DFT results

* LuCd<sub>4</sub>O(BO<sub>3</sub>)<sub>3</sub> (Cm), r2SCAN-optimized structure: r2SCAN with independent particles and HSE06's gap, where absorption reaches 1 per μm (remark: by direct transitions alone, 0.90 eV above the indirect gap) calculated optical (excitonic) gap 4.63 eV
* C16 Zr2Ni (I4/mcm): revPBE+D3 formation energy from the elements -0.35 eV atom⁻¹ [experiment: formation enthalpy -93.61 kJ/mol, or -0.3234 eV/atom (298 K, direct synthesis calorimetry)]
* BaCu<sub>2</sub>GeS<sub>4</sub> (P3<sub>1</sub>21), r2SCAN-optimized structure: r2SCANh calculated band gap 2.18 eV [experiment: band gap 2.47 eV (powder)]
* fcc elemental silver: BEEF-vdW elastic stiffness constant C<sub>33</sub> 91.0 GPa, elastic stiffness constant C<sub>44</sub> 36.1 GPa, elastic stiffness constant C<sub>66</sub> 36.1 GPa [experiment: C44 46 GPa (fcc, single crystal)]
* Ti2AlN (P63/mmc): r2SCAN+D3 incompressibility 174 GPa [experiment: bulk modulus 169 GPa (MAX phase)]
* Zr5Pb3 (P63/mcm): optB88-vdW lattice parameter a 8.642 Å, lattice parameter c 5.861 Å [experiment: a = 8.529, c = 5.852 Å (diffraction)]
* YbIn3 (Pm-3m): BLYP lattice parameter a 4.817 Å [experiment: a = 4.616 Å (ordered Cu3Au type)]
* zinc-blende GaP (F-43m): B3LYP elastic stiffness constant C<sub>33</sub> 132 GPa, elastic stiffness constant C<sub>44</sub> 70.1 GPa, elastic stiffness constant C<sub>66</sub> 70.1 GPa [experiment: C44 70.47 GPa (single crystal, 300 K)]
* orthorhombic silicon diselenide (Ibam): GGA-PBEsol V/N 28.6 Å3/atom [experiment: volume 28.28 Å³/atom (diffraction)]
* Ba<sub>2</sub>B<sub>10</sub>O<sub>17</sub> (P-1), r2SCAN-optimized structure: DD-RSH-CAM with spin-orbit coupling calculated band gap 10.15 eV
* NiTa2O6 (P42/mnm): r2SCAN0 spin magnetic moment of Ni 1.76 μ_B [experiment: ordered moment 1.93 μB (for Ni, at 2 K, by neutron diffraction, on a powder)]
* BaV<sub>2</sub>O<sub>6</sub>·H<sub>2</sub>O (P2<sub>1</sub>2<sub>1</sub>2<sub>1</sub>): rVV10 shear modulus of a randomly oriented polycrystal 17.6 GPa, orientation-averaged Young's modulus 45.3 GPa, Poisson's ratio (polycrystalline average) 0.292, elastic stiffness constant C<sub>11</sub> 65.0 GPa, elastic stiffness constant C<sub>12</sub> 33.2 GPa, elastic stiffness constant C<sub>13</sub> 26.8 GPa
* ZrSnS<sub>3</sub> (Pnma): MS2 V/N 24.2 Å3/atom [experiment: volume 23.63 Å³/atom (295 K, diffraction)]
* La<sub>5</sub>Si<sub>3</sub> (I4/mcm): HSE06+D3 V/N 26.2 Å3/atom [experiment: volume 28.05 Å³/atom (diffraction)]
* Pb7Bi4Se13 (C2/m): BEEF-vdW V/N 31.4 Å3/atom [experiment: volume 28.80 Å³/atom (300 K, diffraction)]
* manganese metasilicate clinopyroxene: BEEF-vdW calculated minimum direct energy gap 2.30 eV